Benchmark for C6H12CuN4OS2 (Cc)

Volume: calculated: r2SCAN+rVV10 10.69 Å³/atom | measured: 11.28 Å³/atom (293 K, diffraction)